According to PET-OMat-S+D3(BJ) (machine-learned potential), Ag$_{2}$BiSbS$_{4}$ in C2/m has a Hill-averaged shear modulus G$_{H}$ of 22.83 GPa, a Young's modulus (Voigt–Reuss–Hill average) of 61.95 GPa, a Poisson's ratio (Hill) of 0.357, a longitudinal wave speed c$_{L}$ in a polycrystal of 3.923 km s⁻¹, a transverse sound velocity v$_{t}$ of the polycrystalline aggregate of 1.850 km s⁻¹ and an elastic-constant Debye temperature T$_{D}$ of 224.7 K.

At the GGA-PBE level, B1 lithium bromide shows a Hill-averaged shear modulus G$_{H}$ of 18.40 GPa, a Young's modulus (Voigt–Reuss–Hill average) of 44.78 GPa, a Poisson's ratio (Hill) of 0.217, a longitudinal wave speed c$_{L}$ in a polycrystal of 3.866 km s⁻¹ and a transverse sound velocity v$_{t}$ of the polycrystalline aggregate of 2.325 km s⁻¹. Measurements on it find a shear modulus of 15.06 GPa (rock salt, 295 K, Hill average of single-crystal elastic constants, ultrasonic pulse), a Young's modulus of 37.67 GPa (NaCl structure, polycrystal, 298 K, Voigt-Reuss-Hill average of single-crystal constants, from single-crystal elastic constants), a Poisson's ratio of 0.256 (298 K, isotropic value quoted from compiled elastic data), a longitudinal speed of sound of 3.622 km/s (NaCl structure, polycrystal, derived from elastic constants and density, VRH average) and a transverse speed of sound of 2.07 km/s (at 298 K).

At the SevenNet-0+D3(BJ) (machine-learned potential) level, BaSrZr$_{2}$O$_{6}$ in Fm$\bar{3}$m shows a Hill-averaged shear modulus G$_{H}$ of 90.40 GPa, a Young's modulus (Voigt–Reuss–Hill average) of 228.4 GPa, a C$_{11}$ of 314.3 GPa, a C$_{12}$ of 83.91 GPa, a C$_{44}$ of 76.82 GPa and a Poisson's ratio (Hill) of 0.263.

According to PET-OMat-S (machine-learned potential), InGaAlSb$_{3}$ in P3m1 has a Hill-averaged shear modulus G$_{H}$ of 22.14 GPa, a Young's modulus (Voigt–Reuss–Hill average) of 56.49 GPa, a C$_{11}$ of 72.85 GPa, a C$_{12}$ of 30.20 GPa, a C$_{13}$ of 21.32 GPa and a C$_{33}$ of 86.37 GPa.

At the PET-OMat-S (machine-learned potential) level, seifertite (silica) shows a Hill-averaged shear modulus G$_{H}$ of 208.3 GPa, a Young's modulus (Voigt–Reuss–Hill average) of 504.9 GPa, a Poisson's ratio (Hill) of 0.212, a longitudinal wave speed c$_{L}$ in a polycrystal of 11.63 km s⁻¹, a transverse sound velocity v$_{t}$ of the polycrystalline aggregate of 7.030 km s⁻¹ and an elastic-constant Debye temperature T$_{D}$ of 1162 K. Experimentally, SiO2 (amorphous) has a shear modulus of 32 GPa (293 K), a Poisson's ratio of 0.17 (glass), a transverse speed of sound of 3.78 km/s (290 K) and a Debye temperature of 495 K (from elastic constants). Experimentally, SiO2 (amorphous, fused silica) has a Young's modulus of 69 GPa (fiber). Experimentally, SiO2 (quartz, P3121) has a longitudinal speed of sound of 6.06 km/s.

At the SevenNet-l3i5 (machine-learned potential) level, RuPtO$_{4}$ in Cmmm shows a Hill-averaged shear modulus G$_{H}$ of 83.91 GPa and a Young's modulus (Voigt–Reuss–Hill average) of 226.0 GPa.

According to EAM (force field), FeCoNi$_{2}$ in Pmm2 has a Hill-averaged shear modulus G$_{H}$ of 63.62 GPa, a Young's modulus (Voigt–Reuss–Hill average) of 168.5 GPa, a Poisson's ratio (Hill) of 0.325, a longitudinal wave speed c$_{L}$ in a polycrystal of 5.322 km s⁻¹, a transverse sound velocity v$_{t}$ of the polycrystalline aggregate of 2.713 km s⁻¹ and an elastic-constant Debye temperature T$_{D}$ of 405.1 K.

According to PET-MAD-S 1.6 (machine-learned potential), In$_{3}$AlSbAs$_{3}$ in P3m1 has a Hill-averaged shear modulus G$_{H}$ of 25.75 GPa, a Young's modulus (Voigt–Reuss–Hill average) of 66.81 GPa, a C$_{11}$ of 88.87 GPa, a C$_{12}$ of 40.40 GPa, a C$_{13}$ of 30.95 GPa and a C$_{33}$ of 112.9 GPa.

At the PET-OMat-S (machine-learned potential) level, MgReS$_{4}$ in P2/m shows a Hill-averaged shear modulus G$_{H}$ of 42.97 GPa and a Young's modulus (Voigt–Reuss–Hill average) of 110.8 GPa.

At the GGA-PBE level, SiGeO$_{4}$ in Cmmm shows a Hill-averaged shear modulus G$_{H}$ of 157.2 GPa, a Young's modulus (Voigt–Reuss–Hill average) of 386.1 GPa, a Poisson's ratio (Hill) of 0.228, a longitudinal wave speed c$_{L}$ in a polycrystal of 9.319 km s⁻¹ and a transverse sound velocity v$_{t}$ of the polycrystalline aggregate of 5.529 km s⁻¹.

According to GGA-PBE, zinc-blende CdSe in F-43m has a Hill-averaged shear modulus G$_{H}$ of 14.27 GPa, a Young's modulus (Voigt–Reuss–Hill average) of 38.80 GPa, a C$_{11}$ of 56.95 GPa, a C$_{12}$ of 40.58 GPa and a C$_{44}$ of 20.70 GPa. Measurements on CdSe (F-43m) find a Young's modulus of 53 GPa (film, on GaSb (211)B substrate, nanoindentation). Measurements on CdSe (P63mc) find a shear modulus of 15.3 GPa.

According to PET-MAD-S 1.6 (machine-learned potential), TaNbSb2 in Imm2 has a Hill-averaged shear modulus G$_{H}$ of 54.17 GPa, a Young's modulus (Voigt–Reuss–Hill average) of 141.1 GPa, a Poisson's ratio (Hill) of 0.302, a longitudinal wave speed c$_{L}$ in a polycrystal of 4.365 km s⁻¹, a transverse sound velocity v$_{t}$ of the polycrystalline aggregate of 2.323 km s⁻¹ and an elastic-constant Debye temperature T$_{D}$ of 278.4 K.

At the PET-OMAD-S (machine-learned potential) level, ScAlN2 in R-3m shows a Hill-averaged shear modulus G$_{H}$ of 147.5 GPa, a Young's modulus (Voigt–Reuss–Hill average) of 363.4 GPa, a C$_{11}$ of 449.0 GPa, a C$_{12}$ of 127.2 GPa, a C$_{13}$ of 97.33 GPa and a C$_{33}$ of 488.4 GPa.

At the PET-MAD-S 1.6 (machine-learned potential) level, ZrTaNb$_{4}$N$_{6}$ in P3m1 shows a Hill-averaged shear modulus G$_{H}$ of 179.3 GPa, a Young's modulus (Voigt–Reuss–Hill average) of 432.1 GPa, a C$_{11}$ of 485.9 GPa, a C$_{12}$ of 161.8 GPa, a C$_{13}$ of 84.44 GPa and a C$_{33}$ of 564.5 GPa.

According to SevenNet-0+D3(BJ) (machine-learned potential), cadmium zirconate (CdZrO$_{3}$) in R3c has a Hill-averaged shear modulus G$_{H}$ of 60.59 GPa, a Young's modulus (Voigt–Reuss–Hill average) of 161.6 GPa, a C$_{11}$ of 266.0 GPa, a C$_{12}$ of 145.0 GPa, a C$_{13}$ of 116.8 GPa and a C$_{33}$ of 195.4 GPa.

At the GGA-PBE level, vacancy-ordered double perovskite cesium hafnium chloride shows a Hill-averaged shear modulus G$_{H}$ of 4.14 GPa, a Young's modulus (Voigt–Reuss–Hill average) of 10.63 GPa, a C$_{11}$ of 12.85 GPa, a C$_{12}$ of 5.83 GPa and a C$_{44}$ of 4.63 GPa.

At the optB88-vdW level, rock salt tin monosulfide shows a Hill-averaged shear modulus G$_{H}$ of 30.55 GPa, a Young's modulus (Voigt–Reuss–Hill average) of 76.63 GPa, a C$_{11}$ of 124.3 GPa, a C$_{12}$ of 15.78 GPa, a C$_{44}$ of 20.38 GPa and a Poisson's ratio (Hill) of 0.254. In experiments on SnS (Pnma), the shear modulus is 14.5 GPa (ultrasonic pulse echo), the Young's modulus is 39.6 GPa (ultrasonic pulse echo) and the Poisson's ratio is 0.37 (ultrasonic pulse echo).

According to PET-MAD-S 1.6 (machine-learned potential), Pt$_{3}$Ag in Pm$\bar{3}$m (fixed Pt$_{3}$Zn cell) has a Hill-averaged shear modulus G$_{H}$ of 66.86 GPa, a Young's modulus (Voigt–Reuss–Hill average) of 184.3 GPa, a C$_{11}$ of 308.1 GPa, a C$_{12}$ of 223.6 GPa, a C$_{44}$ of 90.96 GPa and a Poisson's ratio (Hill) of 0.378.

At the CHGNet 0.3.0 (machine-learned potential) level, Mg$_{3}$ZnO$_{4}$ in Pm$\bar{3}$m shows a Hill-averaged shear modulus G$_{H}$ of 70.95 GPa, a Young's modulus (Voigt–Reuss–Hill average) of 180.8 GPa, a C$_{11}$ of 212.4 GPa, a C$_{12}$ of 93.82 GPa, a C$_{44}$ of 79.98 GPa and a Poisson's ratio (Hill) of 0.274.

At the MACE-MPA-0 (machine-learned potential) level, Cs5AuSb2 in R-3m shows a Hill-averaged shear modulus G$_{H}$ of 5.86 GPa, a Young's modulus (Voigt–Reuss–Hill average) of 15.53 GPa, a C$_{11}$ of 26.09 GPa, a C$_{12}$ of 11.05 GPa, a C$_{13}$ of 5.80 GPa and a C$_{33}$ of 35.00 GPa.

At the MACE-MPA-0 (machine-learned potential) level, BaCaZr$_{2}$O$_{6}$ in Cmcm shows a Hill-averaged shear modulus G$_{H}$ of 78.14 GPa, a Young's modulus (Voigt–Reuss–Hill average) of 199.2 GPa, a Poisson's ratio (Hill) of 0.275, a longitudinal wave speed c$_{L}$ in a polycrystal of 6.942 km s⁻¹, a transverse sound velocity v$_{t}$ of the polycrystalline aggregate of 3.868 km s⁻¹ and an elastic-constant Debye temperature T$_{D}$ of 525.9 K.

At the MACE-MPA-0 (machine-learned potential) level, TlInP2 in R3m shows a Hill-averaged shear modulus G$_{H}$ of 20.77 GPa, a Young's modulus (Voigt–Reuss–Hill average) of 56.19 GPa, a C$_{11}$ of 95.33 GPa, a C$_{12}$ of 49.20 GPa, a C$_{13}$ of 45.34 GPa and a C$_{33}$ of 101.4 GPa.

According to PET-OMAD-S (machine-learned potential), In$_{4}$S$_{5}$Se in C2 has a Hill-averaged shear modulus G$_{H}$ of 23.32 GPa, a Young's modulus (Voigt–Reuss–Hill average) of 63.35 GPa, a Poisson's ratio (Hill) of 0.358, a longitudinal wave speed c$_{L}$ in a polycrystal of 4.528 km s⁻¹, a transverse sound velocity v$_{t}$ of the polycrystalline aggregate of 2.129 km s⁻¹ and an elastic-constant Debye temperature T$_{D}$ of 252.6 K.

According to GGA-PBEsol, aluminum phosphide (AlP) in Pa$\bar{3}$ (fixed AlAs cell) has a Hill-averaged shear modulus G$_{H}$ of 45.46 GPa, a Young's modulus (Voigt–Reuss–Hill average) of 104.3 GPa, a C$_{11}$ of 109.2 GPa, a C$_{12}$ of 19.21 GPa and a C$_{44}$ of 45.77 GPa.

At the MACE-MPA-0 (machine-learned potential) level, PbHgTe$_{2}$ in P4/mmm shows a Hill-averaged shear modulus G$_{H}$ of 13.62 GPa, a Young's modulus (Voigt–Reuss–Hill average) of 36.15 GPa, a C$_{11}$ of 55.11 GPa, a C$_{12}$ of 32.84 GPa, a C$_{13}$ of 20.59 GPa and a C$_{33}$ of 55.74 GPa.

At the PET-OMat-S (machine-learned potential) level, CoPtNi$_{2}$Si$_{4}$ in Pm shows a Hill-averaged shear modulus G$_{H}$ of 72.77 GPa, a Young's modulus (Voigt–Reuss–Hill average) of 191.6 GPa, a Poisson's ratio (Hill) of 0.316, a longitudinal wave speed c$_{L}$ in a polycrystal of 5.894 km s⁻¹, a transverse sound velocity v$_{t}$ of the polycrystalline aggregate of 3.055 km s⁻¹ and an elastic-constant Debye temperature T$_{D}$ of 434.3 K.

According to SevenNet-l3i5 (machine-learned potential), cubic lead titanate has a Hill-averaged shear modulus G$_{H}$ of 86.59 GPa, a Young's modulus (Voigt–Reuss–Hill average) of 221.9 GPa, a C$_{11}$ of 281.6 GPa, a C$_{12}$ of 113.4 GPa, a C$_{44}$ of 88.30 GPa and a Poisson's ratio (Hill) of 0.282. In experiments on PbTiO3 (Pm-3m), the C11 is 234 GPa (cubic paraelectric, 783 K) and the C44 is 62 GPa (cubic paraelectric, 783 K). In experiments on PbTiO3 (P4mm), the Young's modulus is 81 GPa (298 K). In experiments on PbTiO3 (tetragonal perovskite, P4mm), the Poisson's ratio is 0.2.

According to Stillinger-Weber (force field), Cd2HgSeTe2 in I-4m2 has a Hill-averaged shear modulus G$_{H}$ of 20.48 GPa, a Young's modulus (Voigt–Reuss–Hill average) of 53.46 GPa, a C$_{11}$ of 74.76 GPa, a C$_{12}$ of 26.81 GPa, a C$_{13}$ of 35.31 GPa and a C$_{33}$ of 67.69 GPa.

According to MACE-MPA-0 (machine-learned potential), SnHfO$_{4}$ in Cmmm has a Hill-averaged shear modulus G$_{H}$ of 92.77 GPa, a Young's modulus (Voigt–Reuss–Hill average) of 238.8 GPa, a Poisson's ratio (Hill) of 0.287, a longitudinal wave speed c$_{L}$ in a polycrystal of 6.279 km s⁻¹, a transverse sound velocity v$_{t}$ of the polycrystalline aggregate of 3.432 km s⁻¹ and an elastic-constant Debye temperature T$_{D}$ of 488.5 K.

According to SevenNet-0 (machine-learned potential), Ba$_{2}$RuTaO$_{6}$ in Fm$\bar{3}$m has a Hill-averaged shear modulus G$_{H}$ of 59.61 GPa, a Young's modulus (Voigt–Reuss–Hill average) of 157.8 GPa, a Poisson's ratio (Hill) of 0.323, a longitudinal wave speed c$_{L}$ in a polycrystal of 5.397 km s⁻¹, a transverse sound velocity v$_{t}$ of the polycrystalline aggregate of 2.758 km s⁻¹ and an elastic-constant Debye temperature T$_{D}$ of 383.3 K.

At the GGA-PBEsol level, fluorite-type MgF2 in Fm-3m shows a Hill-averaged shear modulus G$_{H}$ of 36.68 GPa, a Young's modulus (Voigt–Reuss–Hill average) of 99.40 GPa, a C$_{11}$ of 281.8 GPa, a C$_{12}$ of 30.26 GPa and a Poisson's ratio (Hill) of 0.355. Experiment gives MgF2 (P42/mnm) a shear modulus of 53.9 GPa, a Young's modulus of 114 GPa (298 K, Irtran 1) and a Poisson's ratio of 0.269.

According to GFN1-xTB (tight binding), SiSn in Pmma has a Hill-averaged shear modulus G$_{H}$ of 21.27 GPa, a Young's modulus (Voigt–Reuss–Hill average) of 57.93 GPa, a Poisson's ratio (Hill) of 0.362, an empirical-model Hv of 3.212 GPa, a longitudinal wave speed c$_{L}$ in a polycrystal of 4.652 km s⁻¹ and a transverse sound velocity v$_{t}$ of the polycrystalline aggregate of 2.167 km s⁻¹.